compound; symmetry; case; functional; remark; result; experiment
Zn₂Sn₂HgTe₅; P1; -; PET-OMAD-S (machine-learned potential); -; min. optical phonon freq. at Γ (imag. as negative) 30.94 cm-1; -
D03-ordered Fe₃Al; -; (111) in-plane biaxial strain of +2%; PBEsol+SOC; -; "D(E) averaged from about 0.2 eV below to about 0.2 eV above E_F 0.897 states/eV per atom; largest atomic spin magnetic moment 2.352 μ_B; largest magnitude of the atomic orbital moment μ_L 0.064 μ_B"; unstrained Fe3Al (D03, Fm-3m): ordered moment = 1.46 μB (for Fe, Fe1 site)
NbMo2SiC4; P3m1; P3m1 order with 40% unlike pairs; RPA@r2SCAN; -; energy difference ΔE with respect to the P3m1 arrangement having 20% dissimilar-atom pairs 23.59 meV per atom; -
InAl₅As₄P₂; P3m1; -; r2SCAN meta-GGA; -; calculated lowest direct bandgap 2.152 eV; -
C₁₄H₁₄N₄O₆; P1̄; at p = 4.5 GPa; HSE06+D3(BJ); -; average electron effective mass 2.59 m_0; -
MnAu₂Sn; Fm3̄m; under uniaxial strain of +1.5% in the [111] direction; DFT (PBEsol); -; net spin moment 1.04 μ_B/atom; -
NaScSn₂O₆; P4/mmm; -; DFT (PBEsol); -; mean atomic volume 12.6 Å3/atom; -
wurtzite ZnTe; P63mc; -; DFT (PBEsol); -; mean atomic volume 27.7 Å3/atom; volume = 27.59 Å³/atom (diffraction)
AgZn2GaO4; Aem2; -; DFT (PBEsol); doubtful: it relaxed to a cell whose proportions differ from the given one's by over 8%; ΔE relative to the I4̄2m configuration 32.38 meV per atom; -
Ru₂VO₆; P4̄2₁m; -; r2SCAN meta-GGA; -; mean atomic volume 10.1 Å3/atom; -
HgIn₄Sb₄Se; R3m; uniaxial ε_[112̄0] = +1.6%, ε_⊥ = 0; DFT (PBEsol); -; "strain energy 1.782 meV per atom; σ (uniaxial, tension positive) 1.086 GPa"; -
CdPbO₃; R3̄; cell parameters taken from CdSnO₃; B1WC; -; calculated band gap E_g 1.36 eV; -
Cu₅AuAg₂In₆Sn₂; Fmm2; (010) in-plane biaxial strain of +1.2%; r2SCAN meta-GGA; -; "maximum first-shell Ag–neighbour separation r_max 3.110 Å; relative change in the (010) interplanar spacing -1.319 %"; -
Ru₂ZnGa; I4/mmm; cell parameters taken from Fe₂ZnGa; HISS; -; calculated band gap E_g 0.00 eV; -
C₁₆Cl₈N₂; P1̄; -; HSE06+D3(BJ); -; mean atomic volume 16.1 Å3/atom; -
L12 AgCu₃; -; -; DFT-LDA; -; E_f 0.10 eV atom⁻¹; -